SevenNet-0+D3(BJ) (machine-learned potential) run on tetragonal Bi3Se3O2 (space group I4/mmm), 4 GPa finished: average volume per atom = 21 Å^3/atom
SevenNet-0 (machine-learned potential) run on In4NAs3 (space group Pmm2) finished: average volume per atom = 26 Å^3/atom
PBEsol run on triclinic silica (space group P1), +1% strain applied along the [100] axis (remark: doubtful: it relaxed to a cell whose proportions differ from the given one's by over 8%) finished: average volume per atom = 17 Å^3/atom [experiment: unstrained SiO2 (P1): volume 14.74 Å³/atom (diffraction)]
r²SCAN+D3(BJ) run on C18H10Cl2 (space group P-1), at 6 GPa finished: average volume per atom = 8 Å^3/atom [experiment: C18H10Cl2 (P-1) at ambient pressure: volume 10.80 Å³/atom (293 K, diffraction)]
PBEsol run on AgCdPS4 (space group I-4) finished: average volume per atom = 23 Å^3/atom
GFN1-xTB (tight binding) run on trigonal TaW3SSe7 (space group P3m1) finished: average volume per atom = 18 Å^3/atom
PET-MAD-S 1.6 (machine-learned potential) run on Cs4RbCuSb2 (space group R-3m), -1% uniaxial strain along [1-100] finished: average volume per atom = 44 Å^3/atom
PET-OMat-S (machine-learned potential) run on triclinic Ag3Ga2InSeS5 (space group P1) finished: average volume per atom = 24 Å^3/atom
PBEsol run on Ca2GaSe4 (space group P21/c) finished: average volume per atom = 25 Å^3/atom
PET-OMAD-S (machine-learned potential) run on tetragonal MoRh8 (space group I4/mmm), (001) plane strained biaxially by -3% finished: average volume per atom = 13 Å^3/atom
PBEsol run on triclinic Hf4CN2 (space group P1), P1-ordered, unlike-pair fraction 25% finished: average volume per atom = 13 Å^3/atom
PET-OMat-S (machine-learned potential) run on orthorhombic Li2PbI4 (space group Imma) finished: average volume per atom = 37 Å^3/atom
PBE+U run on orthorhombic TlMn3F7 (space group Imma) finished: average volume per atom = 15 Å^3/atom
MACE-MPA-0 (machine-learned potential) run on Fe5PtPd4 (space group Cmmm) finished: average volume per atom = 14 Å^3/atom
PET-OMAD-S (machine-learned potential) run on NaBiS2 (space group Pm) finished: average volume per atom = 23 Å^3/atom
PBEsol run on hexagonal Hf4ZnGaN2 (space group P-6m2), +3% strain applied along the [11-20] axis finished: average volume per atom = 15 Å^3/atom